When a freestanding sheet of SnGeSe2 is calculated with DFT-PBE (remark: doubtful), the ionization energy is 5.1 eV.

When H_i^{0} in LiOH (P4/nmm) (48-atom cell, chemical potentials of the pure elements) is calculated with PET-OMat-S (machine-learned potential) (remark: doubtful: it includes the strain energy of another functional's geometry), the formation energy is 1.7 eV.

We ran DFT-PBEsol on Sn_Cd^{0} in CdSnO3 (R32) (30-atom cell, chemical potentials of the pure elements) and found that its formation energy is 0.4 eV.

We ran DFT-PBEsol on a (11-20)-oriented surface of w-BN (P63mc) (d_slab = 3.8 Å) and found that its electron affinity is 4.1 eV. As measured, BN (cubic, F-43m) has an electron affinity of -0.3 eV.

We ran DFT-PBE on Mn3NiTe4 (P2/m) and found that its density of states within about 0.4 eV of the Fermi level is 0.688 states/eV per atom, its spin polarisation near the Fermi level is -6.28 % and its largest spin moment on one atom is 3.809 μB.

We ran rSCAN on SnPbSi3Ge5 (Cm) and found that its density of states within about 0.4 eV of the Fermi level is 0.064 states/eV per atom.

When ScNbO4 (Cmc21) is calculated with DFT-r2SCAN, the theoretical band gap is 3.5 eV. In the lab, ScNbO4 (monoclinic wolframite-type, P2/c) shows a band gap of 4.8 eV (powder, UV-vis diffuse reflectance).

We ran SCAN on a freestanding sheet of PbSnO2 (P4/nmm) (4-layer slab) and found that its ionization energy is 5.0 eV.

When Ti2N (I41/amd) is calculated with RPBE (remark: doubtful: it includes the strain energy of another functional's geometry), the formation energy is -1.1 eV per atom. In the lab, Ti2N (P42/mnm) shows a formation enthalpy of -397.4 kJ/mol (handbook value quoted as experimental).

We ran DFT-PBE on TiNb (Cmmm) and found that its density of states within about 0.4 eV of the Fermi level is 1.710 states/eV per atom.

We ran PBE+D3(BJ) on a (010)-oriented surface of La2OS2 (Pnma) (d_slab = 6.1 Å) (remark: doubtful: it includes the strain energy of another functional's geometry) and found that its surface energy is 1.2 J/m².

We ran DFT (LDA) on a (010) film of TiRe (about 9 Å thick ({110} on the underlying cubic axes)) and found that its work function is 5.0 eV.